Simulation summary

We ran r2SCAN on Mn2Ga3 (space group No. 139) and found that its mass per unit volume is 7.29 g/cm³, its E_hull (compound itself excluded from the hull) is 89 meV per atom, its E_coh per atom is 3.11 eV/atom and its density of states at the Fermi level is 0.29 per eV per atom. When Zr3BiN (space group No. 63) is calculated with r2SCAN, the mass per unit volume is 8.69 g/cm³, the E_hull (compound itself excluded from the hull) is 18 meV per atom, the E_coh per atom is 5.84 eV/atom and the density of states at the Fermi level is 0.54 per eV per atom. We ran r2SCAN+rVV10 on InSn2Ge4Te8 (space group No. 2) and found that its compression modulus is 26 GPa. We ran r2SCAN on Rh2Cu (space group P-3m1) and found that its compression modulus is 235 GPa. When Sr4PI5 (space group No. 12) is calculated with HSE06, the calculated minimum direct energy gap is 2.79 eV and the calculated band gap with SOC is 2.74 eV. When Mg2IrCu3 (space group No. 166) is calculated with PBEsol, the compression modulus is 132 GPa. We ran r2SCAN, against HSE06's band edges on P substituting for Cr (P_Cr) in Ba2CrO5 (space group No. 12) and found that its energy of the defect's acceptor level (E_VBM = 0) is 0.74 eV and its energy separation between the deepest defect level and the nearest band edge is 0.74 eV. Measurements on Sr3Ge2B6O16 (P-1) find a volume of 10.87 Å³/atom (293 K, diffraction). We ran r2SCAN on Sr3Ge2B6O16 (space group P-1) and found that its V/N is 10.9 Å3/atom. We ran HSE06 on LiInSe2 (space group No. 33) and found that its E_form is -1.01 eV/atom. We ran r2SCAN+rVV10 on Nd4As3S (space group I4/mmm) and found that its V/N is 26.3 Å3/atom. When Li2FeScSi4O12 (space group C2) is calculated with r2SCAN+U, the magnetic moment is 0.00 μB per atom. When Fe7Co24Pd (space group No. 221) is calculated with r2SCAN, the compression modulus is 196 GPa. When CuNbO3F (space group No. 2) is calculated with r2SCAN+U, the magnetic moment is 0.00 μB per atom. When a neutral vanadium vacancy defect (Va_V) in orthorhombic CrVO4 (at the V-rich extreme) is calculated with r2SCAN+U, the ΔEf is 10.46 eV. When Be2Si2SbP3 (space group C2) is calculated with HSE06, the calculated electronic band gap is 1.39 eV. We ran r2SCAN on Sc2TeO6 (space group No. 150) and found that its mass per unit volume is 4.88 g/cm³, its E_hull (compound itself excluded from the hull) is -77 meV per atom and its E_coh per atom is 5.74 eV/atom. We ran r2SCAN+rVV10 on Bi2TiO5 (space group Cmc21) and found that its calculated minimum direct energy gap is 3.14 eV. We ran r2SCAN on BaPd2In5 (103) (space group No. 71) and found that its adsorption energy of the undissociated H2S molecule with the r²SCAN meta-GGA is -0.50 eV. We ran r2SCAN on Zr8C2N3 (110) (space group No. 12) and found that its WF is 2.89 eV. In the lab, Na2SnO3 (phase not stated) shows a formation enthalpy of -276 kcal/mol (298 K). When Na2SnO3 (space group No. 15) is calculated with HSE06, the E_form is -1.75 eV/atom. When Ti36O (space group No. 164) (treated as non-magnetic) is calculated with r2SCAN, the E_form is -0.15 eV/atom. When AgCuCdSiTe4 (space group No. 82) is calculated with r2SCAN+rVV10, the rigidity modulus is 18 GPa and the E is 49 GPa. We ran r2SCAN on Ba3Sc2O6 (space group No. 139) and found that its rigidity modulus is 49 GPa and its E is 126 GPa. We ran r2SCANh on Ag3SbS4 (space group No. 31) and found that its V/N is 24.2 Å3/atom.